{"formula": "rock-salt LiBr", "sg": "Fm-3m", "case": "at 5 GPa", "xc": "RPBE", "atomic volume [Å^3/atom]": 18.9, "experiment": "LiBr (Fm-3m) at ambient pressure: volume = 20.81 Å³/atom (diffraction)"}
{"formula": "tetragonal SnMnCu2O4", "sg": "I-42m", "xc": "DFT-PBE", "atomic volume [Å^3/atom]": 13.5}
{"formula": "TiPtSiGe", "sg": "Pmc21", "case": "+1.5% biaxial strain in the (001) plane", "xc": "DFT-r2SCAN", "atomic volume [Å^3/atom]": 16.3}
{"formula": "Ru2Ni2SiGe3", "sg": "Pm", "xc": "DFT-PBE", "atomic volume [Å^3/atom]": 14.2}
{"formula": "Ta2Nb4CN2", "sg": "C2", "case": "+1% uniaxial strain along [001]", "xc": "PET-OMat-S (machine-learned potential)", "atomic volume [Å^3/atom]": 13.9}
{"formula": "orthorhombic TiPb3F10", "sg": "Pmmm", "xc": "PET-MAD-S 1.6 (machine-learned potential)", "atomic volume [Å^3/atom]": 13.5}
{"formula": "monoclinic Ru2PtTiSi4", "sg": "Pm", "case": "10 GPa", "xc": "revPBE", "atomic volume [Å^3/atom]": 14.1}
{"formula": "IrCu", "sg": "R-3m", "case": "started as CuPt type", "xc": "RPBE", "atomic volume [Å^3/atom]": 13.7}
{"formula": "W2CoCu", "sg": "P4/mmm", "xc": "DFT-PBEsol", "atomic volume [Å^3/atom]": 13.2}
{"formula": "monoclinic Zn2CdSSe2", "sg": "Cm", "case": "+1% [100] uniaxial strain", "xc": "DFT-PBE", "atomic volume [Å^3/atom]": 24.3}
{"formula": "ScTaO4", "sg": "Cmc21", "case": "at 5 GPa", "xc": "MACE-MPA-0 (machine-learned potential)", "atomic volume [Å^3/atom]": 12.5}
{"formula": "CoBr2", "sg": "P-3m1", "case": "spins ferromagnetic", "xc": "DFT (LDA)", "atomic volume [Å^3/atom]": 20.6}